| Compound | Space group | System | Theory | Remark | V/N [Å3/atom] | measured |
|---|---|---|---|---|---|---|
| trigonal Pb2Si4CGe5 | P3m1, No. 156 | - | PET-OMat-S (machine-learned potential) | - | 22.8 | - |
| zinc-blende SnC | - | - | LDA+SOC | - | 15.6 | - |
| trigonal TaNb2N3 | P-3m1, No. 164 | - | PBE | - | 10.7 | - |
| tetragonal Zr2Ni | I4/mcm, No. 140 | - | PET-OMat-S (machine-learned potential) | - | 18.5 | volume = 18.32 Å³/atom (diffraction) |
| tetragonal Sr2CaCl6 | I4/mmm, No. 139 | - | PET-MAD-S 1.6 (machine-learned potential) | - | 29.1 | - |
| epsilon-CoSi | - | - | PBEsol | - | 10.6 | - |
| MgGeP2 | R-3m | - | r²SCAN+D3(BJ) | - | 17.3 | - |
| rhombohedral ordered Mg0.5Zn0.5O | R3m, No. 160 | - | rigid-ion Morse (force field) | - | 11.9 | - |
| tetragonal InSe | I4/mcm, No. 140 | - | PET-OMat-S (machine-learned potential) | - | 28.9 | - |
| trigonal Cu3Sn | P-3m1, No. 164 | at 2 GPa | LDA | - | 14.3 | Cu3Sn (Cmcm) at ambient pressure: volume = 14.29 Å³/atom (293 K, diffraction) |
| monoclinic LaYTa2O8 | P2, No. 3 | +1% biaxial strain in the (010) plane | PBEsol | - | 13.0 | - |
| tetragonal LaRu2P2 | I4/mmm, No. 139 | +1.2% biaxial strain in the (110) plane | PBE | - | 18.2 | - |
| luzonite Al0.25Ga0.75As | - | - | PBE | - | 23.9 | - |
| hexagonal YAgO3 | P6_3cm, No. 185 | at 4 GPa | PBE | - | 13.6 | - |
| rhombohedral PdAuAgBi | R-3m, No. 166 | at 5 GPa | PBE | - | 18.9 | - |
| orthorhombic AlB3N2As2 | Imm2, No. 44 | - | r²SCAN+D3(BJ) | - | 15.0 | - |
| hexagonal ordered In0.5Ga0.5S0.5Se0.5 | P-6m2, No. 187 | -1% uniaxial strain along [0001] | LDA | - | 24.0 | - |
| rhombohedral ordered Mg0.5Zn0.5SnO3 | R3, No. 146 | - | r2SCAN | - | 11.3 | - |
| HfZr3O8 | P-4m2 | - | PBE | - | 11.5 | - |
| tetragonal ordered Zr0.5Ti0.5N | P4/mmm, No. 123 | - | LDA | - | 10.5 | - |
| β-Y2Si2O7 | C2/m | -0.75% biaxial strain in the (100) plane | PET-OMat-S (machine-learned potential) | - | 13.2 | unstrained Y2Si2O7 (C2/m): volume = 12.91 Å³/atom (100 K, diffraction) |
| rhombohedral AlCu | R-3m, No. 166 | - | EAM (force field) | doubtful: it relaxed to a cell whose proportions differ from the given one's by over 8% | 14.4 | AlCu (C2/m): volume = 14.03 Å³/atom (diffraction) |
| hexagonal Li3Bi | P6_3/mmc, No. 194 | -2.4% uniaxial strain along [0001] | PBE | - | 20.6 | - |
| trigonal ZrSSe | P3m1, No. 156 | - | LDA | - | 22.4 | - |
| rhombohedral KNbS3 | R3m, No. 160 | -0.75% uniaxial strain along [0001] | PBE | - | 24.0 | - |
| Sr2ZrRuO6 | Pmna | - | vdW-DF2 | - | 14.2 | - |
| orthorhombic ordered Ta0.25Nb0.75As0.5P0.5 | Pmm2, No. 25 | -2.4% biaxial strain in the (001) plane | PET-MAD-S 1.6 (machine-learned potential) | - | 16.3 | - |
| rhombohedral RbLaF4 | R-3m, No. 166 | - | MACE-MPA-0+D3(BJ) (machine-learned potential) | - | 19.4 | RbLaF4 (Pnma): volume = 16.84 Å³/atom (295 K, diffraction) |
| monoclinic ordered AlP0.375As0.625 | Pm, No. 6 | -3.6% uniaxial strain along [001] | LDA | - | 21.0 | - |
| orthorhombic Cd3SeTe2 | C222, No. 21 | -3% biaxial strain in the (100) plane | r2SCAN | - | 28.7 | - |
| orthorhombic WPN3 | Amm2, No. 38 | +2% biaxial strain in the (010) plane | PBEsol | - | 13.7 | - |
| orthorhombic Ti2CN | Pmm2, No. 25 | - | PBEsol | - | 10.0 | - |